## HgEu (Pm-3m), (110) face, 10.7 Å thin film
HSE results
calculated band gap: 0.00 eV

## α-GaCuO2
r²SCAN results
calculated band gap: 1.30 eV
measured: band gap 2.55 eV (powder, optical absorption)

## Mo3TiTe8 (Pmm2), antimony substituting for tellurium (site 3 of 4), 1/16 substitution
LDA results
remark: doubtful: it includes the strain energy of another functional's geometry
substitution energy: 1.08 eV

## ScPS4, titanium substituting for scandium in a sheet, 1/6 substitution
r2SCAN+rVV10 results
remark: doubtful: it includes the strain energy of another functional's geometry
substitution energy: 1.76 eV

## ordered Hf0.5Ti0.5SSe (C2/m)
r2SCAN+D3(BJ) results
volume: 22.0 Å³/atom

## NbRu3Co2Al4 (P4mm), (110) surface, 6.4 Å film
GGA-PBEsol results
remark: doubtful
density of states within about 0.2 eV of the Fermi level: 0.923 states/eV per atom

## Hg2U (P6/mmm), (10-10) face, 13.2 Å thin film
LDA results
density of states within about 0.2 eV of the Fermi level: 2.118 states/eV per atom
spin polarisation near the Fermi level: 54.51 %
largest spin moment on one atom: 2.520 μB

## La2Te5 (P21/m), chlorine substituting for tellurium (site 5 of 5), 1/20 substitution
r2SCAN+D3(BJ) results
lattice constant a: 4.470 Å
lattice constant b: 4.490 Å
lattice constant c: 22.70 Å
mean distance from the doped site to its 6 nearest neighbours: 3.103 Å
change in volume per atom: 0.943 %

## ordered Sc6IrTe1.5Se0.5 (P-6)
BEEF-vdW results
volume: 21.9 Å³/atom

## Au4LaBa (I-4m2), (100) face, 6.3 Å thin film
SevenNet-l3i5 (machine-learned potential) results
remark: doubtful: the cell's symmetry or starting geometry may have kept it from a lower structure
surface energy: 0.48 J/m2

## AlWTaTi (P4mm)
GGA-PBEsol results
density of states within about 0.2 eV of the Fermi level: 0.568 states/eV per atom
mean Fermi velocity: 2.957 10⁵ m/s
shear modulus (Hill average): 80.30 GPa
Young's modulus (Hill average): 209.2 GPa
elastic constant C11: 274.6 GPa
elastic constant C12: 147.9 GPa

## GaY8P3Se4 (R-3m)
r²SCAN results
lattice constant a: 8.113 Å
lattice constant c: 20.13 Å

## Al7AuLa2 (P4mm), silicon substituting for aluminum (site 2 of 5), 1/28 substitution
PET-OMAD-S (machine-learned potential) results
substitution energy: -0.33 eV

## SnAl2IBr5 (P1)
r2SCAN+D3(BJ) results
hole mass (harmonic mean over directions): 1.300 m_e
energy of mixing from Al2SnI6 and Al2SnBr6 in the R3 structure: -1.989 meV/atom

## wurtzite CdTe
GGA-PBEsol results
volume: 34.2 Å³/atom
measured: CdTe (F-43m): volume 34.01 Å³/atom (diffraction)

## InCu2 (Cmcm), (001) face, 6.4 Å thin film
GGA-PBEsol results
surface energy: 1.09 J/m2

## ordered Hf3.5Zr0.5N3 (Pm), neutral oxygen in an interstitial position, 28 atoms per supercell, pure elements as reference
SevenNet-l3i5 (machine-learned potential) results
defect formation energy: -4.49 eV

## VTiZr2C4 (R3m)
HSE results
density of states within about 0.4 eV of the Fermi level: 0.210 states/eV per atom

## Cu2AgPt (P4/mmm), (110) face, 3.9 Å thin film
GGA-PBEsol results
surface energy: 1.78 J/m2

## Co6TaZrSc4 (I4/mmm)
MACE-MPA-0 (machine-learned potential) results
transverse speed of sound in a polycrystal: 2.858 km/s
elastic Debye temperature: 383.0 K

## Sn2NbSe3S3 (Cm)
LDA results
calculated band gap: 0.00 eV

## Pd4Pt4WMo2Cr (Pmm2)
MACE-MPA-0 (machine-learned potential) results
shear modulus (Hill average): 103.5 GPa
Young's modulus (Hill average): 270.4 GPa
highest zone-centre vibration of the computed cell: 195.6 cm⁻¹
energy of mixing from MoWPt2Pd2 and CrMoPt2Pd2 in the Pmm2 structure: 0.254 meV/atom
Poisson's ratio (Hill average): 0.306
longitudinal speed of sound in a polycrystal: 4.998 km/s

## Fe2Si (P-3m1), palladium substituting for iron (next to 2 Fe and 6 Si), 1/24 substitution
GGA-PBEsol results
substitution energy: 0.59 eV

## In2Ni6C (Fm-3m), neutral indium vacancy, 36 atoms/cell
TM results
density of states within about 0.4 eV of the Fermi level: 0.509 states/eV per atom